DFT results

The (1 0 0) surface of tetragonal KCoMnAs2 in I-4m2 (film 3.8 angstroms in thickness) was studied in GGA-PBEsol, where its electronic density of states near the Fermi level (within about 0.2 eV) equals 0.504 states/eV per atom, its spin polarisation in the vicinity of the Fermi level equals -44.93 % and its largest local spin magnetic moment μ_spin equals 3.151 Bohr magnetons.
Ga3Al3As2P4 in Cm was studied in AM05, where its theoretical VBM–CBM gap equals 1.41 eV.
A neutral missing Cu atom (v(Cu)) in L12 AuCu3 in Pm-3m (Cu-rich case, periodic cell with 32 atoms) was studied in r²SCAN (remark: doubtful: it includes the strain energy of another functional's geometry), where its ΔE_f equals 0.66 eV.
Within rVV10, a neutral missing Cr atom (v(Cr)) (site 2 of 2) in rhombohedral GeCr2SiTe6 in R3 (30-atom cell, μ_i = μ_i(pure element)) is found to have a ΔE_f of 1.82 eV.
A neutral H interstitial in AlGaO3 in R32 (40-atom cell, from the pure elements) was studied in MACE-MPA-0 (machine-learned potential), where its ΔE_f equals 0.89 eV.
Within GGA-PBE, the (0 1 0) surface of orthorhombic InGa2P3 in Imm2 (film 5.9 angstroms in thickness) is found to have a conduction band minimum below the vacuum level of 5.00 eV.
The (010) surface of TiSiO4 in Cmmm (12.7 Å film) was studied in SevenNet-0 (machine-learned potential), where its γ_surf equals 0.78 J m-2.
cubic Zr3TiCo4Sb4 in P-43m was studied in GGA-PBEsol, where its longitudinal sound velocity v_l (polycrystalline) equals 5.690 km/s, its isotropic aggregate V_S equals 3.217 km/s and its Debye characteristic temperature from elastic data equals 408.1 K.
Within GGA-PBEsol, Sb incorporated on the Ge sublattice (Sb(Ge)) in rhombohedral ZnGeN2 in R3m (1 of 7 replaced) (remark: doubtful: the moment doesn't fit the electron count, so bands are partly filled on this k-mesh) is found to have a theoretical max. energy gap near E_F of 0.650 eV and a theoretical energy gap between occupied and unoccupied states of 0.000 eV. Experimentally, undoped ZnGeN2 (beta-NaFeO2-type orthorhombic, Pna21) has a band gap of 3.4 eV (powder, UV-vis diffuse reflectance).
A 2D form of monoclinic CaCdCl4 in C2/m (thickness of 2 layers) was studied in HSE06@PBE, where its theoretical minimum direct band gap equals 5.337 eV.
Within GGA-PBEsol, a neutral Si-on-Ge antisite in Pt2GeSi in Pmc21 (32-atom cell, from the pure elements) is found to have a ΔE_f of -0.53 eV.
monoclinic GeSe2O6 in P2_1/c was studied in r²SCAN, where its theoretical VBM–CBM gap equals 4.68 eV. When GeSe2O6 (P21/c) is measured, the band gap is 5.27 eV (powder, optical diffuse reflectance).
A neutral Li interstitial defect (Li(i)) in trigonal Ti2Si3C5 in P3m1 (30-atom supercell) was studied in r²SCAN, where its max. displacement of host atoms equals 1.034 Å.
Within HSEsol, the (0 0 1) surface of monoclinic IrCoSi2 in P2_1 (film 13.9 angstroms in thickness) (remark: doubtful: the step to a band edge, which was taken from another method's bands, may not hold here) is found to have a vacuum work function of 4.52 eV.
tetragonal LaBiAl2O6 in P4_2/mcm was studied in DFT-LDA (remark: doubtful: it includes the strain energy of another functional's geometry), where its enthalpy of formation equals -2.96 eV/atom.
A neutral H interstitial in Bi2O2Se in I4/mmm (25-atom cell, from the pure elements) was studied in rev-vdW-DF2, where its ΔE_f equals 0.80 eV.